DFT results

We ran DFT (PBE) on TiSiC₂ (space group No. 186) (remark: doubtful) and found that its mean clamped-ion dielectric constant is 12.76 and its long-wavelength refractive index n_∞ averaged over polarisation directions is 3.573.
We ran rigid-ion Morse (force field) on ZnCr2O4 (space group I41/amd) (+1.5% biaxial strain in the (001) plane) (remark: doubtful) and found that its E_strained − E_unstrained is 3.517 meV/atom and its mean in-plane stress σ_∥ (positive = tensile) is 3.546 GPa.
We ran PBE+D3(BJ) on Sc₂PCl₂Br (space group No. 10) and found that its mean atomic volume is 27.3 A^3/atom.
We ran DFT-LDA on Pt2SSe3 (space group Cm) (remark: doubtful) and found that its electronic density of states near the Fermi level (within about 0.2 eV) is 0.200 states/eV per atom.
When VP₂O₇ (space group No. 14) is calculated with DFT (PBEsol), the unit-cell edge length a is 8.675 angstrom, the unit-cell edge length b is 5.133 angstrom, the lattice constant c is 13.13 angstrom, the D_calc is 2.852 g/cc, the mean nearest-neighbour (NN) spacing is 1.563 angstrom and the β (conventional cell) is 116.4 deg.
When Ga4AlN5 (space group Cm) is calculated with PET-OMat-S+D3(BJ) (machine-learned potential), the mean atomic volume is 11.3 A^3/atom.
We ran SevenNet-l3i5 (machine-learned potential) on PtAgCu₄ (space group No. 6) and found that its Hill shear modulus is 41.42 GPa and its modulus of elasticity (Hill average) is 114.2 GPa.
We ran r2SCAN+rVV10 on MoNi (space group No. 123) and found that its mean atomic volume is 12.9 A^3/atom.
We ran HSE06@PBE on ordered InGa₀.₅Al₀.₅S₃ (space group No. 146) and found that its calculated VBM–CBM gap is 1.88 eV.
We ran rev-vdW-DF2 on ZrSe₃ (space group No. 11) (uniaxially strained by -0.75% along [100]) and found that its electronic density of states near the Fermi level (within about 0.2 eV) is 0.094 states/eV per atom, its E_strained − E_unstrained is 0.505 meV/atom and its uniaxial normal stress (compression negative) is -0.747 GPa.
We ran PET-MAD-S 1.6 (machine-learned potential) on Nb₂CN (space group No. 166) (ε = +1.6% along [0001], all other strain components zero) (remark: without LO-TO splitting) and found that its top zone-centre optical mode is 598 1/cm.
When SnSi₅ (space group No. 164) is calculated with DFT (PBEsol), the D_calc is 3.243 g/cc, the mean nearest-neighbour (NN) spacing is 2.391 angstrom, the unit-cell edge length a is 3.946 angstrom, the lattice constant c is 19.68 angstrom and the ⟨d⟩ from the Sn site to its 4 NNs is 2.528 angstrom.
When WNbS₄ (space group No. 187) is calculated with DFT-LDA, the electronic density of states near the Fermi level (within about 0.2 eV) is 0.425 states/eV per atom.
We ran DFT (PBEsol) on Nb₂TaCN₂ (space group No. 156) and found that its calculated VBM–CBM gap is 0.00 eV.
We ran DFT (PBE) on ordered Ba₀.₅Ca₀.₅ZrO₃ (space group No. 123) (at a pressure of 8 GPa) and found that its mean atomic volume is 13.9 A^3/atom.
We ran PBE0 on CsCl-type RbBr (space group No. 221) and found that its calculated VBM–CBM gap is 5.72 eV. Experiment gives RbBr (rocksalt, Fm-3m) a band gap of 7.4 eV.
We ran SevenNet-l3i5 (machine-learned potential) on ordered Hf₀.₆Zr₀.₂Ti₀.₂N (space group No. 44) (under biaxial strain of +1.5% in the (001) plane) and found that its E_strained − E_unstrained is 7.212 meV/atom and its mean in-plane stress σ_∥ (positive = tensile) is 6.652 GPa.
When hexagonal Ni₂Si (at a pressure of 5 GPa) is calculated with DFT (PBEsol), the volumetric strain is -1.996 %.
We ran DFT (PBEsol) on ordered In₀.₅GaAl₀.₅O₃ (space group No. 146) (under biaxial strain of -1.2% in the (0001) plane) (remark: without LO-TO splitting) and found that its top zone-centre optical mode is 678 1/cm.
When rocksalt HfC is calculated with DFT (PBEsol), the mean atomic volume is 12.2 A^3/atom.
When FeCoGa2 (space group P4/mmm) is calculated with DFT (PBEsol), the electronic density of states near the Fermi level (within about 0.2 eV) is 0.739 states/eV per atom, the average v_F is 2.680 10⁵ m/s, the electron spin polarization in an energy window around E_F is -50.86 % and the largest atomic spin magnetic moment is 0.487 Bohr magnetons.
When ordered CdSe₀.₅Te₀.₅ (space group No. 156) is calculated with PBE+D3(BJ), the E_f is -0.34 eV per atom.
We ran DFT (PBEsol) on Cs₂NaYCl₆ (space group No. 123) (P4/mmm ordering, 33% unlike pairs) and found that its mean atomic volume is 31.2 A^3/atom. As measured, Cs2NaYCl6 (Fm-3m) has a volume of 30.97 Å³/atom (diffraction).
When ScGaAl₂As₄ (space group No. 139) is calculated with GFN1-xTB (tight binding), the mean atomic volume is 15.2 A^3/atom.